Benchmark for Eu2SiN3 (Cmce)

Volume
- calculated, DFT (r2SCAN): 13.94 Å³/atom
- calculated, r2SCAN+rVV10: 13.79 Å³/atom
- lab: 13.94 Å³/atom (200 K, diffraction)